Hf₂ZrSiC₄ (P3m1), P3m1-ordered, unlike-pair fraction 10% by GW (G₀W₀@HSE06) -> theoretical band gap 1.7 eV
ZrAu₄ (I4/m), +2% biaxial strain parallel to (001) by optB86b-vdW -> theoretical band gap 0.0 eV
LaZn₃Al (I4mm), +1.6% [110] uniaxial strain, lateral dimensions fixed by DFT (PBEsol) -> theoretical band gap 0.0 eV
C₂H₈Cl₂N₄Te₂Zn (P1̄) by HSE06+D3 -> theoretical band gap 3.8 eV
Pd2CuIn (P4/mmm), +2% biaxial strain in the (110) plane by HSE06 hybrid DFT -> theoretical band gap 0.0 eV
B19 TiPt, +4.5% uniaxial strain parallel to [010] by WC -> theoretical band gap 0.0 eV
dititanium trisulfide (Ti₂S₃) (R3̄) by r2SCAN+D3(BJ)-ATM -> theoretical band gap 0.0 eV
Hf₄MnRh₃ (P4/mmm), +1.6% uniaxial strain parallel to [110] by HSE06 hybrid DFT -> theoretical band gap 0.0 eV
Lu₃PBi₂ (P3̄m1) by DFT (PBEsol) -> theoretical band gap 0.0 eV
NbAlF₅ (Immm) by r2SCAN meta-GGA (remark: doubtful: a missing or small moment may come from starting with too little spin, or none) -> theoretical band gap 0.0 eV
C10H10Cl2CdN6O2 (P-1) by r2SCAN+D3(BJ) -> theoretical band gap 2.8 eV
Sc₂Au₄Cd₃ (P3̄m1) by DFT (PBEsol) -> theoretical band gap 0.0 eV
oxygen (O) (C2/m), at p = 1.5 GPa by RS-DDH -> theoretical band gap 2.4 eV
TaCo4Si5 (P4/mmm), on the lattice of TaCo4Al5 by HSE06 hybrid DFT -> theoretical band gap 0.0 eV
orthorhombic copper metagermanate, shear strain of +4.5% between the [001] and [100] directions by HSE06+D3(BJ) -> theoretical band gap 3.3 eV [experimental value: unstrained CuGeO3 (Pmma): optical gap = 3.5 eV (roughly, at an unstated temperature, from the absorption edge)]
C₁₈H₁₆Cl₂N₄Pd (P1̄), at p = 1 GPa by DD-r2SCANH -> theoretical band gap 5.5 eV
Ni₃AuInBi (P6̄m2), using the Ni₃CuInBi cell parameters by HSE06 hybrid DFT -> theoretical band gap 0.0 eV
hexagonal chromium disilicide by HSE06 hybrid DFT -> theoretical band gap 1.4 eV [experimental value: band gap = 0.35 eV (C40, single crystal)]
calcium molybdenum oxide (CaMoO₄) (P4/nbm) by DFT (PBEsol) -> theoretical band gap 2.9 eV [experimental value: CaMoO4 (I41/a): band gap = 4.76 eV (single crystal, optical absorption edge)]
Zn₃Hg₅Se₄Te₄ (Cm), Cm-ordered, unlike-pair fraction 58% by DFT-LDA -> theoretical band gap 0.0 eV
K₂MnS₂ (Ibam), +1.5% [100] uniaxial strain, lateral dimensions fixed by DFT (PBEsol) -> theoretical band gap 0.7 eV
V5Cu (P4/mmm) by r2SCAN meta-GGA -> theoretical band gap 0.0 eV
CaLi₄As₂ (C2/m), using the CaLi₄P₂ cell parameters by LMBJ -> theoretical band gap 1.5 eV
Ga₆TeSe₂S₃ (P3m1), +1.5% uniaxial strain parallel to [11̄00] by HSE06+D3 -> theoretical band gap 0.8 eV